Crystal, Space group, System, Functional, Remark, Result, measured
tetragonal Cu2HgPbS4, I-42m, +1% biaxial strain parallel to (001), DFT-r2SCAN, -, a 5.684 angstrom; c lattice constant 11.06 angstrom; mass density 6.165 g/cm³; average nearest-neighbor distance 2.377 angstrom; min. S–1NN distance 2.306 angstrom; longest S–X distance (X = first-shell neighbor) 2.607 angstrom, -
rhombohedral Sc6YGaO12, R-3, -, HLE16, doubtful, directionally averaged hole effective mass (harmonic mean) 5.545 mₑ, -
tetragonal AgCuAl2, I-4m2, constrained to the AgCuZn2 lattice, DFT-PBEsol, -, basal-plane ρλ 7.741 10⁻¹⁶ Ω m²; c-axis resistivity–mean free path product 9.543 10⁻¹⁶ Ω m², -
cubic Y2PtAu, Fm-3m, -, DFT (LDA), without LO-TO splitting, ω_max(Γ) 176 cm⁻¹, -
NiAs-type aluminum arsenide, -, -1.2% biaxial strain parallel to (0001), GFN1-xTB (tight binding), doubtful: it relaxed to a cell whose proportions differ from the given one's by over 8%; without LO-TO splitting, ω_max(Γ) 288 cm⁻¹, "unstrained AlAs (zinc blende, F-43m): highest zone-centre phonon = 363 cm⁻¹ (Raman)"
Ba4PbO5, I4, -, DFT-PBEsol, -, single-crystal elastic constant C33 123.4 GPa; single-crystal elastic constant C44 34.00 GPa; Poisson's ratio (Hill) 0.272; isotropic aggregate V_P 4.296 km/s; aggregate shear-wave velocity V_S 2.405 km/s; elastic Debye temperature θ_D 288.9 K, -
Ag4SnBi, P4/mmm, -, AM05, -, cell volume per atom 20.1 Å³/atom, -
Cs3LaSc2S6, Cm, -, DFT-PBEsol, -, "lowest zone-center optical phonon frequency (negative if imaginary) 56.69 cm⁻¹; orientationally averaged electronic relative permittivity ε_r,∞ 5.715; directionally averaged long-wavelength refractive index 2.391", -